Computed values

crystal	space group	case	theory	result	experiment
zirconium cobalt silicide (ZrCo4Si2)	P42/mnm	-	r²SCAN	largest atomic moment 1.54 μB; magnetisation 0.76 T; size of the spin polarisation at Fermi level 23 %; lead of parallel spins over the best other order 19 meV per magnetic atom	-
strontium indium arsenide (SrIn2As2)	R-3m	-	PBE	formation energy -0.62 eV per atom	-
iron tantalum oxide (FeTaO4)	I41md	transition: Néel	r2SCAN linear response	mean-field Néel temperature by linear response 462 K; Curie-Weiss temperature by linear response -609 K; magnon bandwidth by linear response 51 meV	FeTaO4 (P42/mnm): Curie-Weiss temperature = -456 K
yttrium hafnium oxide (Y2Hf2O7)	P21	-	r²SCAN	volume 12.6 Å³ per atom	-
rubidium barium fluoride (RbBa2F5)	R3m	-	HSE06	net magnetic moment 0.00 μB per atom	-
Ca2FeO3Cl2	C2/m	-	r2SCAN+U	formation energy -2.28 eV per atom	-
Ag2Cd(CN)4	C2/m	-	r²SCAN	net magnetic moment 0.00 μB per atom	-
K2NaCrAs2	C2/m	-	r²SCAN	volume 29.4 Å³ per atom	-
VIBr2	P-1	-	r2SCAN+U+rVV10	formation energy -0.89 eV per atom	-
Cs3VO(CO3)(O2)2	Cm	-	r²SCAN	density 3.97 g/cm³; energy above competing phases 48 meV/atom; cohesive energy 4.66 eV/atom	-
neptunium carbide (Np2C)	R-3m	-	r2SCAN+rVV10	largest atomic moment 1.25 μB; magnetisation 0.00 T; size of the spin polarisation at Fermi level 0.0 %; lead of parallel spins over the best other order -228 meV per magnetic atom	-
YCuGeS3	Cmcm	-	HSE06	volume 19.9 Å³ per atom	-
strontium manganese oxide (Sr4MnO5)	I4/m	-	r2SCAN+U	volume 15.9 Å³ per atom	-
magnesium hafnium nitride (MgHfN2)	I41/amd	-	r²SCAN	density 8.59 g/cm³; energy above competing phases -158 meV/atom; cohesive energy 6.09 eV/atom	-
KSi2BS6	P1	-	HSE06	computed band gap 3.55 eV	-
ZrAsH	P63/mmc	-	PBE	density 6.58 g/cm³; cohesive energy 4.63 eV/atom; states at Fermi level 0.01 per eV per atom	-
copper beryllium gallium telluride (CuBe3GaTe5)	P1	-	r²SCAN	volume 24.4 Å³ per atom	-
Li2MnOSe	Pmma	-	r²SCAN	volume 13.1 Å³ per atom	-
perovskite MgNi3C	-	-	PBE	formation energy -0.14 eV per atom	-
K2NiF4-type K2MgF4	-	-	PBEsol	share of the other modes' expansion at 300 K that stiffening modes cancel, by PBEsol 0.0 %	-
lithium strontium iron oxide (Li2Sr3Fe4O11)	Cmmm	-	r2SCAN+U	formation energy -2.20 eV per atom	-
Y3Ga5	Cmcm	-	PBE	formation energy -0.67 eV per atom	-
ZrSeS2	Pm	-	HSE06	computed least direct gap 1.53 eV	-
Eu(OH)3	P21/m	-	PBEsol	energy to lift an f electron into the empty bands, in the Hubbard-I limit 8.0 eV	-
AlSiCN	P3m1	-	r²SCAN	net magnetic moment 0.00 μB per atom	-
(S4)(PF6)2	C2/m	-	r2SCAN+D4	net magnetic moment 0.00 μB per atom	-
sodium tantalum tungsten hydride (Na2Ta4W5H10)	I4/mmm	-	r²SCAN	net magnetic moment 0.00 μB per atom	-
vanadium molybdenum chromium germanide (VMoCr2Ge)	Amm2	-	r²SCAN	bulk modulus 147 GPa	-
CsCl-type HfPd	-	-	r²SCAN	formation energy -0.60 eV per atom	HfPd (Cmcm): formation enthalpy = -134.8 kJ/mol (high-temperature mixing calorimetry at 1400 K)
ZnScGaO4	R3m	-	r2SCAN+rVV10	net magnetic moment 0.00 μB per atom	-
silver tantalum chloride (AgTaCl7)	P-1	-	r2SCAN+rVV10	volume 25.3 Å³ per atom	-
intermetallic NaLaAu2	Cmcm	-	PBE	formation energy -0.57 eV per atom	-